{"formula": "Ga4Se3", "sg": "Pnnm", "xc": "r2SCAN+rVV10", "bulk modulus [GPa]": 37}
{"formula": "In3Pd2Sc3 (21-31)", "sg": "P-62m", "xc": "r2SCAN meta-GGA", "specific surface energy [J/m2]": 1.3}
{"formula": "Ba2MgGe2O7", "sg": "P-421m", "xc": "r2SCAN+U", "shear elastic modulus [GPa]": 37, "modulus of elasticity [GPa]": 96}
{"formula": "W3Pr2O12", "sg": "C2/c", "xc": "HSE06 hybrid DFT", "remark": "4f levels left out", "calculated smallest direct band-gap energy E_g,dir [eV]": 5.40}
{"formula": "Sb4Te3Se3", "sg": "P21/m", "xc": "r2SCAN+rVV10", "D_calc [g/cm^3]": 5.98, "ΔE vs. competing phases [meV atom⁻¹]": 34, "crystal binding energy relative to isolated atoms [eV/atom]": 2.86}
{"formula": "SnAuY2", "sg": "Amm2", "xc": "r2SCAN meta-GGA", "D_calc [g/cm^3]": 7.87, "ΔE vs. competing phases [meV atom⁻¹]": 17, "crystal binding energy relative to isolated atoms [eV/atom]": 4.64, "DOS at the Fermi level [per eV per atom]": 0.35}
{"formula": "LaCr3B4O12", "sg": "R32", "xc": "Boltzmann equation in the hybrid HSE06", "mean relative phonon linewidth at 300 K (HSE06) [%]": 0.9}
{"formula": "Y2SrO4", "sg": "Pnma", "xc": "r2SCAN meta-GGA", "calculated energy gap [eV]": 4.3, "measured": "band gap = 6.1 eV (vacuum-ultraviolet reflectance)"}
{"formula": "Bi2Al4O9", "sg": "Pbam", "case": "(010) surface", "xc": "r2SCAN+rVV10", "specific surface energy [J/m2]": 1.1}
{"formula": "Na2O", "sg": "Fm-3m", "case": "(331) surface", "xc": "r2SCAN meta-GGA", "specific surface energy [J/m2]": 0.6}
{"formula": "ZrAg2TeO6", "sg": "R-3", "xc": "HSE06 hybrid DFT", "calculated smallest direct band-gap energy E_g,dir [eV]": 3.58}
{"formula": "In2Ce2Ba4O11", "sg": "Pm", "xc": "r2SCAN, harmonic", "lowest optical phonon frequency ω_opt(Γ) in r2SCAN (< 0 if imaginary) [cm^-1]": 35, "r2SCAN wavenumber of the highest optical mode at Γ excluding the non-analytical term [cm^-1]": 688, "lowest wavenumber of the cell-doubling phonons calculated with r2SCAN (negative if imaginary) [cm^-1]": -35, "r2SCAN most negative phonon frequency (0 if no imaginary modes) [cm^-1]": -35, "maximum phonon frequency (r2SCAN) [cm^-1]": 697}
{"formula": "Ga2Zr4S (20-3)", "sg": "C2/m", "xc": "r2SCAN meta-GGA", "specific surface energy [J/m2]": 1.5}
{"formula": "GaTa4Si (332)", "sg": "I422", "xc": "r2SCAN meta-GGA", "specific surface energy [J/m2]": 2.7}
{"formula": "InAu2Mg3", "sg": "P-3m1", "xc": "r2SCAN meta-GGA", "ratio of the two largest principal plasma energies (smaller/larger)": 1, "flat-surface absorptance averaged over the solar spectrum [%]": 18, "visible light transmittance of a film 200 nm thick [%]": 0.00, "localised surface plasmon Q factor (−ε_1/ε_2) for 555 nm light": 1.94, "R at 555 nm [%]": 82, "ΔR between polarizations at 555 nm [points]": 9}
{"formula": "Au3TiTe4", "sg": "P-43m", "xc": "Eliashberg theory (on r2SCAN's linear response, with PBEsol's spin-orbit correction)", "γ (r2SCAN, with SOC correction if any) [mJ/(mol K²)]": 23.13, "anisotropic Eliashberg T_c (r2SCAN, with any spin-orbit correction) [K]": 2.2, "electron-phonon coupling constant λ": 0.75, "T_c (isotropic Migdal–Eliashberg) [K]": 2.1, "r2SCAN London penetration depth λ_L in the clean limit, including any SOC correction [nm]": 112, "r2SCAN superconducting coherence length in the clean limit, including any spin-orbit correction [nm]": 110}